Simulation summary

Task: estimate the r2SCANh result for tetragonal CuMg2GaS4 (I-42m).
Answer: calculated E_gap 2.9 eV

Experiment gives BiB3O6 (C2) a band gap of 4.55 eV (single crystal).
Q: What does HSE06 give for monoclinic BiB3O6 (C2)?
A: The calculated E_gap is 5.2 eV.

Task: estimate the HSE06 result for orthorhombic Rb2NiAs2 (Cmcm).
Answer: calculated E_gap 1.6 eV

Q: What does PBE give for tetragonal Nb5Cu4Si4 (I4/m)?
A: The calculated E_gap is 0.0 eV.

Q: What does HSE06 give for LiBiF4 (I41/a)?
A: The calculated E_gap is 6.3 eV.

As measured, CoAl2O4 (Fd-3m) has a band gap of 3.9 eV (powder, nanostructure, diffuse reflectance).
Q: What does r2SCAN+U give for cubic CoAl2O4 (Fd-3m)?
A: The calculated E_gap is 4.0 eV.

Task: estimate the PBE result for orthorhombic BeAl2SeS3 (Imm2).
Answer: calculated E_gap 1.7 eV

Task: estimate the HSE06 result for cubic BaSrAlVO6 (F-43m).
Answer: calculated E_gap 2.6 eV

Task: estimate the HSE06 result for tetragonal CoFe3Se4 (P-42m).
Answer: calculated E_gap 1.4 eV

Q: What does r2SCAN give for Ti3VO8 (C222)?
A: The calculated E_gap is 0.0 eV.

Task: estimate the HSE06 result for tetragonal ZnP4 (P4_12_12).
Answer: calculated E_gap 1.6 eV

Q: What does r2SCAN+rVV10 give for tetragonal Tl2Au2HfSe4 (P4_2/nnm)?
A: The calculated E_gap is 0.9 eV.

Task: estimate the HSE06 result for tetragonal KAlSiS4 (I-4).
Answer: calculated E_gap 5.0 eV

Q: What does r2SCAN give for tetragonal K2MgC4 (P4_2/nnm)?
A: The calculated E_gap is 4.2 eV.

Q: What does r2SCAN give for trigonal Cs2LiLaBi2 (P3m1)?
A: The calculated E_gap is 0.0 eV.

Task: estimate the GW (G0W0 from r2SCAN) result for cubic ordered Cs0.5Rb0.5Br (Fm-3m) (start: r²SCAN).
Answer: calculated E_gap 7.2 eV